crystal & space group & case & experiment & theory & result \\
\hline
tetrataenite (NiFe) & - & (101) face, 12.3 Å film & - & DFT (PBE) & density of electronic states g(E) within roughly 0.2 eV on either side of the Fermi level 0.819 states/eV per atom; spin polarization around the Fermi energy -57.80 %; largest atomic spin magnetic moment 2.822 Bohr magnetons \\
Ge1 N4 Si2 & P2$_{1}$/m & (010) face, 7.4 Å film & - & DFT (PBEsol) & calculated minimum direct band gap 0.990 eV \\
Mo2 O1 P2 & R-3m & (0001) face, 18.6 Å film & - & DFT (PBE) & electron work function 4.74 eV \\
Ga2AsBi & R3m & (11-20) surface, 4.2 Å film & - & PET-OMat-S (machine-learned potential) & specific surface energy 0.28 J/m² \\
Al1 Ga3 In1 Sb5 & Pm & - & - & PET-OMat-S (machine-learned potential) & average volume per atom 31.3 Å^3/atom \\
S1 Se1 Ti1 & - & two-dimensional structure & - & DFT (PBE) & a-axis length 3.478 angstrom; vertical height h between the lowest and highest atoms 2.960 angstrom \\
RhAl3 & Pm-3m & neutral H interstitial, 32-atom cell, Al-rich & - & DFT (PBEsol) & defect formation enthalpy ΔH$_{f}$ 0.97 eV \\
face-centered cubic Al & - & - & volume = 16.41 Å³/atom (diffraction) & EAM (force field) & average volume per atom 16.6 Å^3/atom \\
Co1 Fe2 O3 & - & (001) slab, about 13 Å thick, with Sn for the outermost Fe & - & DFT (PBEsol) & density of electronic states g(E) within roughly 0.2 eV on either side of the Fermi level 0.464 states/eV per atom; spin polarization around the Fermi energy -77.07 %; largest atomic spin magnetic moment 3.639 Bohr magnetons \\
Cd2 S1 Se1 & R3m & - & - & r2SCAN+D3(BJ) & calculated maximum gap around the Fermi energy 1.196 eV; calculated HOMO-LUMO energy gap ΔE$_{HL}$ 1.196 eV \\
Mg1 Se2 Zn1 & P3m1 & (11-20) face, 8.3 Å film & - & DFT (PBE) & E$_{vac}$ − E$_{VBM}$ 6.04 eV \\
Pb1 Se2 Sn1 & P4/mmm & neutral $\mathrm{Pb_{Se}}$ (next to 4 Pb and 2 Sn), 32-atom cell, from the pure elements & - & MACE-MPA-0 (machine-learned potential) & defect formation enthalpy ΔH$_{f}$ 2.21 eV \\